DFT results

## magnesium silicide in Fm-3m
OFR2 results
computed E_g (direct): 2.22 eV
expt.: smallest direct gap = 2.1 eV (fluorite, Γ15 to Γ1 transition, from optical spectra)

## Dy2S3 in Pnma
optB88-vdW results
remark: 4f levels left out
computed E_g (direct): 0.79 eV
expt.: band gap = 1.77 eV (orthorhombic)

## Sr5Nb4O15 in P-3c1
r2SCAN0 results
computed E_g (direct): 5.60 eV
expt.: optical gap = 4.04 eV (at an unstated temperature, from the onset of diffuse reflectance, on a powder)

## B1 potassium bromide
hybrid DFT (HSE06) results
computed E_g (direct): 5.54 eV
expt.: band gap = 7.4 eV (rock salt, mostly low-temperature values)

## Ag2CrO4 in Pnma, on the r2SCAN structure
G0W0@PBE results
computed E_g (direct): 2.43 eV

## cubic aluminum arsenide, at the r2SCAN geometry
G0W0@r2SCAN results
computed E_g (direct): 3.25 eV
expt.: smallest direct gap = 2.9 eV (300 K)

## Be3Al2Si6O18 beryl
PBE0 results
computed E_g (direct): 8.08 eV
expt.: band gap = 8.9 eV (single crystal, 300 K, estimate from VUV reflection and luminescence excitation spectra)

## Ga2Sn2S5 in Pna2_1
vdW-DF-cx results
computed E_g (direct): 1.55 eV

## Pd(IO3)2 in Pbca
HSE06, corrected for spin-orbit coupling results
computed E_g (direct): 3.18 eV

## manganese dibromide in P-3m1
HSE06+D3 results
remark: D3 may have made this false
computed E_g (direct): 4.63 eV
expt.: MnBr2 (P-3m1): band gap = 4.4 eV (film, 1 layer, 1.7 K, scanning tunnelling spectroscopy)

## CdI2-type magnesium iodide
r2SCAN+D4 results
computed E_g (direct): 4.55 eV

## wurtzite gallium(III) nitride
HSEsol results
computed E_g (direct): 3.32 eV
expt.: band gap = 3.39 eV (300 K)

## Li2In2GeSe6 in Cc
optB88-vdW results
computed E_g (direct): 1.09 eV
expt.: band gap = 2.3 eV

## beta-beryllium iodide
revPBE+D3 results
computed E_g (direct): 3.77 eV

## CuH in P63mc
RPBE results
computed E_g (direct): 1.54 eV

## K2CuGa3Se6 in C2/c
vdW-DF3-opt2 results
computed E_g (direct): 1.11 eV

## trigonal Se in P3221
B3LYP results
remark: it relaxed far from the starting structure
computed E_g (direct): 3.12 eV
expt.: smallest direct gap = 1.95 eV (at an unstated temperature)

## benitoite-type BaTiSi3O9
hybrid DFT (HSE06) results
computed E_g (direct): 5.10 eV

## Li2In2GeS6 in Cc, on the r2SCAN structure
an optimally tuned hybrid with spin-orbit coupling results
computed E_g (direct): 3.82 eV
expt.: band gap = 3.45 eV

## calcium iodide in P-3m1
BLYP results
remark: it relaxed far from the starting structure
computed E_g (direct): 4.33 eV

## Cu2ZnGeSe4 in I-4
r2SCANh results
computed E_g (direct): 1.02 eV
expt.: band gap = 1.38 eV (powder, diffuse reflectance)

## bismuth telluride iodide in P3m1, after r2SCAN+rVV10 structural relaxation
TASK results
computed E_g (direct): 2.04 eV
expt.: BiTeI (P-3m1): band gap = 0.38 eV

## Ca3Cr2Si3O12 in Ia-3d
DFT (PBEsol) results
computed E_g (direct): 2.22 eV

## thallous sulfide in R3, after r2SCAN+rVV10 structural relaxation
G0W0@r2SCAN results
computed E_g (direct): 1.70 eV
expt.: band gap = 1.12 eV (anti-CdI2-type superstructure, optical absorption)

## CuHg(SeO3)2 in P2_1/c
DFT (PBEsol) results
computed E_g (direct): 0.83 eV

## CsYZnSe3 in Cmcm, after r2SCAN+rVV10 structural relaxation
r2SCAN0 results
computed E_g (direct): 4.10 eV
expt.: band gap = 2.41 eV (orthorhombic, single crystal, (010) face)

## zinc monoarsenide in Pbca, at the r2SCAN geometry
PBE0 results
computed E_g (direct): 1.95 eV

## vacancy-ordered double perovskite cesium hexabromotellurate
BEEF-vdW results
computed E_g (direct): 2.37 eV

## rock-salt NaF in Fm-3m, on the r2SCAN structure
PBEsol-1/2 results
computed E_g (direct): 10.18 eV
expt.: band gap = 11.5 eV (approximate value)

## pyrite-type ruthenium disulphide in Pa-3
r2SCAN0 results
computed E_g (direct): 3.41 eV
expt.: smallest direct gap = 1.85 eV

## monoclinic Sr2CaWO6
HSE06, corrected for spin-orbit coupling results
computed E_g (direct): 4.72 eV
expt.: band gap = 3.51 eV (double perovskite, powder, optical gap quoted from earlier work)

## RbH2PO4 in I-42d
rev-vdW-DF2 results
computed E_g (direct): 5.48 eV